{"formula": "monoclinic Mo2Ti2C3", "sg": "C2/m, monoclinic", "xc": "HSE06 hybrid DFT", "calculated E_gap [eV]": 0.0}
{"formula": "trigonal GeSi2", "sg": "P-3m1, trigonal", "xc": "HSE06 hybrid DFT", "calculated E_gap [eV]": 1.1}
{"formula": "monoclinic Zn2CdMgS4", "sg": "Cm, monoclinic", "xc": "HSE06 hybrid DFT", "calculated E_gap [eV]": 3.0}
{"formula": "cubic Zn3MgS4", "sg": "P-43m, cubic", "case": "(001)-plane biaxial strain: -4.5%", "xc": "evGW0@PBEsol", "calculated E_gap [eV]": 3.8, "measured": "Zn0.75Mg0.25S (alloy, P63mc): band gap 3.95 eV (film, 300 K, optical transmission)"}
{"formula": "tetragonal CdCaK2Sb2", "sg": "P-4m2, tetragonal", "case": "uniaxial strain ε = -1.2% along [100]", "xc": "HSE06 hybrid DFT", "calculated E_gap [eV]": 1.3}
{"formula": "cubic In4SbN3", "sg": "Pm-3m, cubic", "xc": "HSE06 hybrid DFT", "calculated E_gap [eV]": 0.0}
{"formula": "tetragonal Rh2Sc2TeS", "sg": "P-4m2, tetragonal", "xc": "SCAN+rVV10", "calculated E_gap [eV]": 0.0}
{"formula": "trigonal MgRaPH", "sg": "P3m1, trigonal", "case": "(0001)-plane biaxial strain: -1%", "xc": "DFT (PBEsol)", "calculated E_gap [eV]": 1.9}